* SrNiCu2 (space group R3m), neutral C interstitial, 32-atom cell: r2SCAN+rVV10 density of states within about 0.4 eV of the Fermi level 0.498 states/eV per atom
* orthorhombic ZnCu<sub>14</sub>Ge (space group No. 38), neutral vacancy on the Cu sublattice (V<sub>Cu</sub>) (site 2 of 7), 48-atom supercell: r2SCAN+D3(BJ)-ATM+SOC density of states within about 0.4 eV of the Fermi level 0.301 states/eV per atom
* monoclinic CdCu<sub>2</sub>SiS<sub>2</sub>Te<sub>2</sub> (space group No. 5), Sb dopant on a Te site (Sb<sub>Te</sub>), substitution level 1/8: GGA-PBEsol substitution energy 0.97 eV
* hexagonal NiPt<sub>4</sub>La (space group No. 191): PET-OMat-S (machine-learned potential) formation energy -0.73 eV/atom
* PdNiSn2 (space group P-3m1), (10-10) surface, 3.5 Å film: BEEF-vdW (remark: doubtful) work function 4.57 eV
* orthorhombic Cu<sub>5</sub>Pd<sub>4</sub> (space group No. 71), (010) surface, 8.0 Å thick layer: LDA work function 5.04 eV
* monoclinic ordered BaZn<sub>0.5</sub>Cd<sub>0.5</sub>OS (space group No. 8): HSE calculated band gap 3.34 eV
* Cd5Zn2STe6 (space group P1), neutral S-on-Te antisite (site 1 of 6), 28-atom cell, from the pure elements: GGA-PBEsol formation energy -0.47 eV
* Fe4Ni (space group R-3m), (0001) surface, 10.0 Å film: r²SCAN magnetic moment 2.46 μB/atom
* β-germanium nitride (space group No. 176): r²SCAN lattice constant a 8.051 Å, lattice constant c 3.083 Å [measured: a = 8.038, c = 3.074 Å (powder)]
* tetragonal BiSc<sub>2</sub>La<sub>2</sub>Sb (space group No. 107): GGA-PBEsol volume 28.3 Å³/atom
* monoclinic Bi<sub>3</sub>PS<sub>3</sub> (space group No. 11), (010) surface, 4.1 Å thick layer: LDA ionization potential 5.18 eV